r2SCAN+D4 predicts that akimotoite (MgSiO3) (+4.5% [0001] uniaxial strain, lateral dimensions fixed) has a computed direct gap Eg,dir of 6.651 eV. Experimentally, unstrained MgSiO3 (enstatite, Pbca) has a band gap of 8.8 eV (300 K, normal-incidence specular reflectance).
LDA gives tetragonal SrCdIn2Sn (I4mm, tetragonal) a density of electronic states g(E) within roughly 0.2 eV on either side of the Fermi level of 0.289 states/eV per atom.
PBEsol gives orthorhombic NbTi2C2N (Amm2, orthorhombic) (remark: without LO-TO splitting) a maximum zone-center phonon frequency (no LO-TO splitting) of 612 cm^-1.
HSE06 gives Ag2HgGeS4 (I-42m) a computed Eg of 1.26 eV.
MS0 predicts that rhombohedral Ge (R-3m, rhombohedral) has an atomic volume of 18.8 Å³/atom. Measurements on Ge (Fd-3m) find a volume of 22.64 Å³/atom (298 K, diffraction).
vdW-DF-C09 predicts that monoclinic ordered GaTe0.25Se0.25S0.5 (Cm, monoclinic) ((100) in-plane biaxial strain of -1%) has an atomic volume of 24.4 Å³/atom.
HSE06 gives WS (P-6m2) a density of electronic states g(E) within roughly 0.2 eV on either side of the Fermi level of 0.673 states/eV per atom and an average Fermi velocity of 7.142 10⁵ m/s.
HSE06 predicts that tetragonal Ta2Pd (I4/mmm, tetragonal) has a computed Eg of 0.00 eV.
PBEsol gives AgCd2GaSeS3 (Cm) an atomic volume of 23.6 Å³/atom.
r2SCAN+D3(BJ) gives InS (R3m) (-1.2% biaxial strain in the (0001) plane) a computed Eg of 1.49 eV. Experimentally, unstrained InS (orthorhombic, Pnnm) has a band gap of 2.11 eV (single crystal, 10 K, optical absorption).
PBEsol gives rhombohedral ordered In0.2Ga0.8P0.4As0.6 (R3m, rhombohedral) an atomic volume of 22.7 Å³/atom.
r2SCAN+rVV10 gives orthorhombic HfTi2Ag2NiAl3 (Amm2, orthorhombic) a ΔHf of -0.29 eV/atom.